DFT results

r2SCAN+U predicts that the (011̄1) facet of triclinic Y₇ScCr₈Te₈O₄₈ (#2) (remark: may be polar) has a surface energy per unit area of 1.3 J/m2. r2SCAN+rVV10 predicts that the (110) surface of Al2GeSe (I-42d) has a surface energy per unit area of 0.8 J/m2. In the lab, USn2 (Cmmm) shows an ordered moment of 1.56 μB (for U, 1.5 K, neutron powder diffraction). r²SCAN gives orthorhombic USn₂ (#65) a largest local moment of 2.56 μB, a saturation magnetization of 0.00 T, an absolute spin polarisation at the Fermi level of 0.00 % and an energy of the lowest non-ferromagnetic order relative to the ferromagnetic state of -72 meV per magnetic atom. r²SCAN predicts that triclinic CuGe₁₂Si₁₆As₃ (#1) has a cell volume per atom of 21 Å3/atom. Experimentally, Ba2In2O5 (Ima2) has an optical gap of 2.94 eV (at an unstated temperature, by diffuse reflectance spectroscopy, on a polycrystal). HSE06 predicts that monoclinic Ba₂In₂O₅ (#14) has a calculated smallest direct band-gap energy Eg,dir of 3.50 eV and a calculated fundamental gap including spin–orbit effects of 3.39 eV. r²SCAN predicts that NaAg23S8F8 (P1) has a calculated density of 6.82 g/cm3, an E_hull (compound itself excluded from the hull) of 16 meV/atom and a cohesive energy (E_coh) of 3.07 eV/atom. r²SCAN gives monoclinic Ca₂RhIrO₆ (#14) a largest local moment of 0.67 μB, a saturation magnetization of 0.20 T, an absolute spin polarisation at the Fermi level of 99 % and an energy of the lowest non-ferromagnetic order relative to the ferromagnetic state of 17 meV per magnetic atom. r²SCAN gives the (103) facet of orthorhombic ScTi₂N₂ (#71) a work function φ of 3.0 eV. Experiment gives Mg (P63/mmc) a mean surface energy of 0.79 J/m². r2SCAN+rVV10 predicts that the (210) facet of cubic Mg (#213) has a surface energy per unit area of 0.8 J/m2. r²SCAN gives the (011̄) facet of triclinic ThTi₇O₁₆ (#1) a surface energy per unit area of 1.0 J/m2. DD-RSH-CAM with spin-orbit coupling gives orthorhombic ordered CdSe₀.₇₅S₀.₂₅ (#31) a calculated energy band gap of 2.1 eV. r²SCAN predicts that MnFeCo6 (Amm2) has a largest local moment of 3.37 μB, a saturation magnetization of 2.27 T, an absolute spin polarisation at the Fermi level of 59 % and an energy of the lowest non-ferromagnetic order relative to the ferromagnetic state of 140 meV per magnetic atom.